Simulation summary

| compound | space group | case | functional | remark | result | expt. |
|---|---|---|---|---|---|---|
| ordered KTa0.5Nb0.5O3 | No. 160 | -1.5% biaxial strain in the (11-20) plane | GGA-PBE | - | energy relative to the unstrained cell 5.008 meV/atom; mean in-plane stress, positive in tension -4.123 GPa | - |
| barium manganese arsenide (BaMn2As2) | No. 139 | - | GGA-PBE | not the ground state | net moment 0.79 μB per atom | - |
| ScNbTe3 | R-3 | - | PET-OMAD-S (machine-learned potential) | - | volume 26.2 Å³ per atom | - |
| Sc2GeSiO7 | Cm | on the lattice of In2GeSiO7 | GGA-PBEsol | doubtful | hole mass (harmonic mean over directions) 2.916 m_e | - |
| MoSiC2 | No. 46 | - | r²SCAN | - | density of states within about 0.4 eV of the Fermi level 0.427 states/eV per atom; energy relative to the R3m order 58.97 meV/atom | - |
| ordered In0.75Ga0.25N | No. 6 | -1% biaxial strain in the (010) plane | PET-MAD-S 1.6+D3(BJ) (machine-learned potential) | - | volume 14.1 Å³ per atom | - |
| La2ScAlO6 | I4/m | +2% uniaxial strain along [100], other dimensions held | GGA-PBEsol | - | mean electron mass 0.69 electron masses | - |
| ordered Cd0.25Zn0.75Se0.25Te0.75 | No. 156 | at 3 GPa | r²SCAN | - | lattice constant a 4.223 Å; lattice constant c 14.06 Å; density 5.890 g/cm³; mean distance to the nearest neighbour 2.577 Å | - |
| indium monoselenide (InSe) | No. 140 | - | GGA-PBE | - | energy of formation -0.45 eV per atom | InSe (phase not stated): formation enthalpy -28.2 kcal/mol, or -0.611 eV/atom (298 K, combustion calorimetry) |
| Mg4MnO5 | No. 166 | +0.8% uniaxial strain along [0001] | MACE-MPA-0 (machine-learned potential) | - | volume 10.2 Å³ per atom | - |
| HfGeO4 | C2/m | - | r²SCAN | - | hole mass (harmonic mean over directions) 2.322 m_e | - |
| ordered Ge0.25Si0.75O2 | No. 12 | +2% uniaxial strain along [001] | GGA-PBEsol | - | calculated smallest direct gap 3.666 eV | - |
| ordered Mn2In0.5Al0.5B2 | No. 65 | - | GGA-PBEsol | doubtful: it relaxed to a cell whose proportions differ from the given one's by over 8% | volume 9.6 Å³ per atom | - |
| α-calcium | - | at 4 GPa | GGA-PBE | - | lattice constant a 5.213 Å; density 1.879 g/cm³; mean distance to the nearest neighbour 3.686 Å; shortest distance from Ca to its first shell of neighbours 3.686 Å; longest distance from Ca to its first shell of neighbours 3.686 Å; change in volume -16.06 % | Ca (Fm-3m) at ambient pressure: density 1.54 g/cm³ (given as relative density); Ca (fcc, Fm-3m) at ambient pressure: a = 5.56 Å (X-ray diffraction) |
| ZrPtSe4 | No. 10 | +2.25% shear strain between [001] and [010] | PBE+D3(BJ) | - | lowest optical phonon at the zone centre (negative if imaginary) -114.3 cm⁻¹ | - |
| TiP-type zirconium monophosphide | - | - | PET-OMat-S (machine-learned potential) | - | lowest optical phonon at the zone centre (negative if imaginary) 99.77 cm⁻¹ | - |
| cubic CsO4Cl | No. 216 | +1.2% biaxial strain in the (111) plane | GGA-PBE | - | lattice constant a 8.116 Å; density 2.888 g/cm³; mean distance to the nearest neighbour 1.790 Å; shortest distance from Cs to its first shell of neighbours 3.408 Å; longest distance from Cs to its first shell of neighbours 3.443 Å; strain normal to the (111) plane -1.245 % | unstrained CsO4Cl (Pnma): density 3.327 g/cm³ (298 K); unstrained CsO4Cl (cubic, F-43m): a = 7.97 Å (high-temperature phase, above 220 C) |
| HgZn2SeTe2 | I-4m2 | - | PBEsol+D3(BJ) | - | hole mass (harmonic mean over directions) 0.093 m_e; shear modulus (Hill average) 16.54 GPa; Young's modulus (Hill average) 44.94 GPa; elastic constant C11 80.24 GPa; elastic constant C12 33.02 GPa | - |
| rutile iron(II) fluoride | No. 136 | -1% uniaxial strain along [100] | GGA-PBE | - | largest spin moment on one atom 3.603 μB; energy relative to the unstrained cell 0.254 meV/atom; uniaxial stress, positive in tension -0.476 GPa | unstrained FeF2 (rutile, P42/mnm): ordered moment 4.05 μB (powder, for Fe, neutron diffraction) |
| calcium selenate (CaSeO4) | No. 88 | - | HSE06@PBE | - | calculated smallest direct gap 5.269 eV | - |
| GeBi2Te4 | - | freestanding sheet | PBE0@PBE | - | ionization potential 5.61 eV | - |
| face-centered cubic ruthenium | - | - | GGA-PBE | - | bulk modulus 312 GPa | Ru (hcp, P63/mmc): bulk modulus 320.8 GPa |
| TaWSSe3 | No. 6 | - | r2SCAN+D3(BJ) | - | density of states within about 0.4 eV of the Fermi level 0.302 states/eV per atom | - |
| In3Sn | C2/m | - | r²SCAN | doubtful | density of states at the Fermi level 0.423 states/eV per atom | - |